Tl2Cr3O12 (Pbcn): calculated and measured properties

Volume. Calculations give 14.6 Å³/atom with r2SCAN and 14.61 Å³/atom with r2SCAN+U. Measurements give 14.35 Å³/atom (293 K, diffraction).